Compound, Symmetry, Case, Theory, Remark, Result, experiment
Ag3Au5Se4, P-1, -, r2SCAN+rVV10, -, magnetization M 0.00 Bohr magnetons per atom, -
orthorhombic PdNb₂Ta₂, Fmmm, -, DFT-r2SCAN, -, mass per unit volume 12.54 g/cm3; cohesive energy 6.71 eV atom⁻¹; density of states at the Fermi level 1.13 per eV per atom, -
monoclinic AlGaBi₂O₆, Pm, -, DFT-HSE06, -, theoretical direct gap E_g^dir 3.78 eV, -
tetragonal MgKSb, P4/nmm, -, diffusion Monte Carlo on cohesion (with LDA's fixed nodes), -, diffusion Monte Carlo cohesive energy 2.40 eV atom⁻¹, -
triclinic NbCrF₆, P1̄, -, r2SCAN+U, -, theoretical band gap 0.81 eV, -
tetragonal Al₈Mn₄Nd, I4/mmm, -, DFT-r2SCAN, 4f moments left out, magnetization M 0.00 Bohr magnetons per atom, -
orthorhombic RuAsP, Pmn2₁, -, DFT-r2SCAN, -, E_form -0.56 eV atom⁻¹, -
monoclinic Nb₈TiMg₂O₁₆, P2, -, r2SCANh, -, theoretical band gap 0.80 eV, -
tetragonal CaLi₂SiO₄, I4̄2m, "ion: Li, by: vacancy", the learned potential PET-MAD (on structures that it relaxed and DFT didn't), -, activation energy for Li vacancy hopping (machine-learned force field) 0.92 eV; Li vacancy migration barrier for 3D diffusion (machine-learning potential) 2.08 eV, -
orthorhombic BeNaP, Pnma, -, r2SCAN+rVV10, -, magnetization M 0.00 Bohr magnetons per atom, -
monoclinic Nb₂BaCsS₆, Cm, -, DFT-PBEsol, -, mass per unit volume 4.48 g/cm3; density of states at the Fermi level 0.06 per eV per atom, -
tetragonal MoFeCoO₆, P4̄2₁m, -, r2SCAN+rVV10, -, magnetization M 0.00 Bohr magnetons per atom, -
orthorhombic SnTiCuS₄, Imma, -, DFT-PBE, -, volume 20.0 A^3/atom, -
tetragonal FeZnK₂O₄, I4̄, -, DFT-r2SCAN, -, volume 14.7 A^3/atom, -
ZrCo2Al5, I4/mmm, -, DFT-r2SCAN, -, shear modulus 99.6 GPa; Young's modulus 239 GPa, -
tetragonal V₂LaSi₂C, P4/mmm, -, DFT-r2SCAN, -, magnetization M 0.28 Bohr magnetons per atom, -
hexagonal MoKrCl₃, P6₃/mmc, -, DFT-HSE06, -, maximum local moment m_max 1.91 μB; magnetisation μ_0M 0.00 T; energy of the lowest non-ferromagnetic order relative to the ferromagnetic state -233 meV per magnetic atom, -
orthorhombic PbRbF₃, Pnma, -, DFT-r2SCAN, -, volume 20.3 A^3/atom, -
Cs2NaLiSe4, I-42m, -, DFT-r2SCAN, -, E_form -1.01 eV atom⁻¹, -
orthorhombic PtTl₂Se₂, Cmmm, -, r2SCAN+rVV10, -, E_form -0.42 eV atom⁻¹, -
triclinic Al₃Fe₂S₇, P1, -, r2SCAN+rVV10, -, mass per unit volume 2.77 g/cm3; energy relative to the most stable decomposition products 54 meV per atom; cohesive energy 4.49 eV atom⁻¹, -
tetragonal TcMg₂H₇, I4/mmm, -, DFT-r2SCAN, the magnetic order is undecided, maximum local moment m_max 0.24 μB; magnetisation μ_0M 0.11 T; absolute value of the spin polarization at E_F 31 %; energy of the lowest non-ferromagnetic order relative to the ferromagnetic state 0.0 meV per magnetic atom, -
Tm2S3, R-3c, -, DFT-r2SCAN, -, volume 24.1 A^3/atom, volume 24.11 Å³/atom (diffraction)
monoclinic TaRhHg₂O₆, C2/m, -, DFT-r2SCAN, -, mass per unit volume 10.91 g/cm3; energy relative to the most stable decomposition products 111 meV per atom; cohesive energy 4.54 eV atom⁻¹, -
cubic SnNi₁₆Co₆Y₆, Fm3̄m, -, DFT-r2SCAN, -, volume 14.4 A^3/atom, -
monoclinic In₃KS₄, Cm, -, r2SCAN+rVV10, -, mass per unit volume 3.82 g/cm3; energy relative to the most stable decomposition products 61 meV per atom; cohesive energy 3.52 eV atom⁻¹, -
monoclinic Hg₃Tl₄O₄, P2/m, -, DFT-r2SCAN, -, magnetization M 0.00 Bohr magnetons per atom, -
orthorhombic Fe₂BaO₄, Ama2, -, r2SCAN+U, -, maximum local moment m_max 3.66 μB; magnetisation μ_0M 0.00 T; energy of the lowest non-ferromagnetic order relative to the ferromagnetic state -317.6 meV per magnetic atom, "Fe2BaO4 (gamma, stuffed tridymite, orthorhombic Cmc2_1, Cmc21): ordered moment 3.74 μB (for Fe, 300 K, neutron powder diffraction)"
cubic Bi₄Pt₃Th₃, I4̄3d, -, r2SCAN+rVV10, -, magnetization M 0.00 Bohr magnetons per atom, -
ThPt5Sn, R-3, -, DFT-PBEsol, -, E_form -0.79 eV atom⁻¹, -
L12 TaRh3, Pm-3m, -, DFT-r2SCAN, -, mass per unit volume 14.10 g/cm3; cohesive energy 6.72 eV atom⁻¹; density of states at the Fermi level 0.47 per eV per atom, -
monoclinic CoNi₂KO₆, Cm, -, r2SCAN+rVV10, -, shear modulus 40 GPa; Young's modulus 104 GPa, -